When NaBrF6 (R-3m) is calculated with SevenNet-l3i5 (machine-learned potential), the atomic volume is 16 Å^3/atom.

In the lab, Co2FeSi (Fm-3m) shows a saturation moment per atom of 1.492 μB (L2_1 Heusler, 5 K, SQUID magnetometry). We ran optB88-vdW on Co2FeSi (Fm-3m) and found that its net magnetic moment μ is 1.2 μB per atom.

We ran PBEsol on In2GaAl2P5 (I-4m2) and found that its second-order elastic constant C13 is 59.87 GPa, its second-order elastic constant C33 is 113.1 GPa, its second-order elastic constant C44 is 52.29 GPa, its νH is 0.279, its hardness (Vickers, empirical estimate) is 6.087 GPa and its isotropic aggregate VP is 5.889 km/s.

Experimentally, CsTlCl3 (perovskite) has an optical gap of 2.5 eV (approximate). When cesium thallium trichloride (CsTlCl3) (Pm-3m) is calculated with r2SCAN, the calculated VBM–CBM gap is 0.0 eV.

When kotulskite (palladium monotelluride) (P63/mmc) (+3.38% shear strain between [0001] and [1-100]) is calculated with PET-MAD-S 1.6 (machine-learned potential), the energy difference ΔE with respect to the unstrained lattice is 0.916 meV/atom and the τ is 0.356 GPa.

When Ag2CdPbS3Te (Cm) is calculated with PBEsol, the cell length a is 8.520 Å, the b-axis lattice constant is 8.292 Å, the c lattice constant is 7.322 Å, the mass per unit volume is 5.953 g/cm^3, the average nearest-neighbour interatomic distance is 2.534 Å and the β (conventional cell) is 125.0 °.

We ran vdW-DF on Ta4ZnGaC2 (P-6m2) (remark: doubtful: it includes the strain energy of another functional's geometry) and found that its formation energy from the elements is -0.5 eV/atom.

When BaMnCO3F2 (P63/m) (spins alternating (0001) planes) is calculated with LDA, the net magnetic moment μ is 0.0 μB per atom.